Simulation summary

With BEEF-vdW, we obtain for La2Cu2O5 (No. 55) (ε_biax = +2.4% in the (001) plane) a computed electronic band gap of 0.00 eV.
Calculations on Sc6WO12 (No. 148) (ε_biax = -2.4% in the (0001) plane) with HSE06 yield a cell volume per atom of 11.0 Å³ per atom. Experiment gives unstrained Sc6WO12 (R-3) a volume of 11.66 Å³/atom (diffraction).
Calculations on Nb5Se2 (No. 139) with LDA (VWN) yield a DOS within ~0.2 eV of E_F of 0.819 states/eV per atom.
Calculations on Mg2ZrTiO6 (No. 146) (ε_biax = +2.4% in the (11-20) plane) with GW (G0W0 from PBEsol) yield a computed electronic band gap of 5.56 eV.
Calculations on Mg3AsCl3 (No. 6) with PBEsol (remark: without LO-TO splitting) yield a highest-frequency Γ mode without LO–TO splitting of 360 cm^-1.
Calculations on In2AlS4 (No. 82) with PET-MAD-S 1.6 (machine-learned potential) yield a formation energy per atom of -0.81 eV/atom.
Calculations on RbKC2 (No. 59) with HSE06 yield a cell volume per atom of 26.5 Å³ per atom.
With PET-OMat-S+D3(BJ) (machine-learned potential), we obtain for alpha-zinc phosphide (ε = +2.4% along [001], all other strain components zero) an elastic strain energy of 3.413 meV per atom and a uniaxial normal stress (compression negative) of 2.500 GPa.
Calculations on CO (Pnma) (at 2 GPa) with DD-r²SCANH yield a computed E_g^dir of 10.38 eV.
Calculations on CaSb2O4 (I4/mmm) with LDA yield a computed E_g^dir of 1.423 eV.
With r²SCAN, we obtain for PbZrSe3 (No. 62) a hole effective mass (harmonic mean over directions) of 0.784 m₀.
Calculations on GeTa2Se4 (C2/m) with BLYP yield a DOS within ~0.2 eV of E_F of 0.434 states/eV per atom.
Calculations on Li2AgAsI6 (No. 148) (under 4 GPa) with r²SCAN (remark: doubtful) yield an electron effective mass m* of 0.43 m₀.
Calculations on Na2ZnSiSe4 (No. 82) (under 4 GPa) with HSE06 yield a lattice constant a of 6.659 angstrom, a length of lattice vector c of 8.221 angstrom, a ρ of 4.148 g/cc, an average distance from each atom to its closest neighbor of 2.420 angstrom, a shortest bond length from Na to its first coordination sphere of 2.740 angstrom and a d_max from Na to its first coordination shell of 2.968 angstrom.
Calculations on MnFe2Pd2Ni7 (Pmm2) (+3% biaxial strain in the (001) plane) with PBEsol yield a magnetization M of 1.20 μB/atom.
With HSE06+D3(BJ), we obtain for TiNbS (No. 129) (remark: doubtful: it includes the strain energy of another functional's geometry) a formation energy per atom of -1.11 eV/atom.